First-principles data

SnSb<sub>2</sub>Te<sub>4</sub> in R-3m | rev-vdW-DF2 (remark: doubtful: the gap is so narrow that the bands may be crossed or inverted) | computed smallest valence-to-conduction band gap at the same k-point: 0.089 eV
In<sub>4</sub>AlP<sub>2</sub>As<sub>3</sub>(100) in I-4m2, 8.4 Å film | PBEsol0 | computed smallest valence-to-conduction band gap at the same k-point: 2.464 eV
NaLiCl<sub>2</sub>(11-20) in R-3m, 9.4 Å film | HSE06@PBE | computed smallest valence-to-conduction band gap at the same k-point: 5.919 eV
YSc2In2N5 in Imm2, (010) surface, 7.0 Å film | GGA-PBE | computed smallest valence-to-conduction band gap at the same k-point: 1.206 eV
4H-silicon carbide(10-10), 10.7 Å film, hydrogen-capped | HSE | computed smallest valence-to-conduction band gap at the same k-point: 3.576 eV; vs measured: bulk SiC (cubic, F-43m): smallest direct gap 6.0 eV (300 K)
SnGeN2 in Ima2, (010) surface, 7.7 Å film | HSE06@PBE | computed smallest valence-to-conduction band gap at the same k-point: 2.513 eV
germanium-I | r²SCAN | computed smallest valence-to-conduction band gap at the same k-point: 0.366 eV
SiP in C2/m, sheet, 1 layer | HSE06@PBE | computed smallest valence-to-conduction band gap at the same k-point: 2.676 eV; vs measured: bulk SiP (Cmc21): band gap 1.71 eV